First-principles data

Within GLLB-SC, Li8SnO6 (space group R-3) (remark: doubtful) is found to have a hole eff. mass (directional harmonic avg.) of 2.315 m_e.
zinc-blende cadmium telluride (space group F-43m) was studied in GGA-PBE, where its hole eff. mass (directional harmonic avg.) equals 0.139 m_e. As measured, it has a hole mass of 0.72 mₑ (of the heavy hole).
Within r2SCAN meta-GGA, chalcopyrite-type LiPN<sub>2</sub> is found to have a hole eff. mass (directional harmonic avg.) of 1.210 m_e.
MgZnO2 (space group P-6m2) (-1% biaxial strain in the (0001) plane) was studied in PBEsol+U, where its hole eff. mass (directional harmonic avg.) equals 1.089 m_e, its strain-induced change in total energy equals 2.011 meV atom⁻¹ and its average in-plane stress (tensile positive) equals -2.784 GPa.
Within r2SCAN meta-GGA, antifluorite lithium selenide is found to have a hole eff. mass (directional harmonic avg.) of 0.619 m_e.
rhombohedral germanium telluride (+2% biaxial strain parallel to (0001)) was studied in r2SCAN meta-GGA, where its hole eff. mass (directional harmonic avg.) equals 0.216 m_e, its strain-induced change in total energy equals 6.118 meV atom⁻¹ and its average in-plane stress (tensile positive) equals 1.794 GPa. As measured, GeTe (R3m) has a hole mass of 0.3 m_e (2e+20 carriers per cm³, density-of-states).
Within GGA-PBEsol, ZB gallium arsenide (uniaxial [001] strain of +3%) (remark: doubtful: the gap is so narrow that the bands may be inverted) is found to have a hole eff. mass (directional harmonic avg.) of 0.038 m_e. Experiment gives unstrained GaAs (F-43m) a hole mass of 0.5 m_e (averaged).
Within GGA-PBEsol, periclase (magnesium oxide) (at 4.5 GPa) is found to have a hole eff. mass (directional harmonic avg.) of 0.850 m_e, an arithmetic mean of the Voigt and Reuss shear moduli of 135.2 GPa, an aggregate Young's modulus Y (VRH) of 322.8 GPa, a single-crystal elastic constant C11 of 332.2 GPa and a single-crystal elastic constant C12 of 97.54 GPa. When MgO (Fm-3m) at ambient pressure is measured, the shear modulus is 131 GPa and the Young's modulus is 303.4 GPa (ceramic). When MgO (rock salt, Fm-3m) at ambient pressure is measured, the C12 is 95.1 GPa (single crystal, 300 K, Brillouin light scattering with XRD). When MgO (rocksalt, Fm-3m) at ambient pressure is measured, the C11 is 297.1 GPa (single crystal, Brillouin scattering).
Within GGA-PBEsol, potassium lithium telluride (KLiTe) (space group P4/nmm) (remark: doubtful) is found to have a hole eff. mass (directional harmonic avg.) of 0.607 m_e.
c-boron phosphide (uniaxial [001] strain of +0.8%) was studied in GFN1-xTB (tight binding), where its hole eff. mass (directional harmonic avg.) equals 0.238 m_e, its strain-induced change in total energy equals 0.622 meV atom⁻¹ and its tension-positive uniaxial stress equals 2.084 GPa.
Within r2SCAN meta-GGA, rock-salt calcium sulfide is found to have a hole eff. mass (directional harmonic avg.) of 0.524 m_e.
wurtzite zinc sulfide (at 5 GPa) was studied in mBJ, where its hole eff. mass (directional harmonic avg.) equals 0.637 m_e. As measured, ZnS (P63mc) at ambient pressure has a hole mass of 1.4 m_e (along c, top).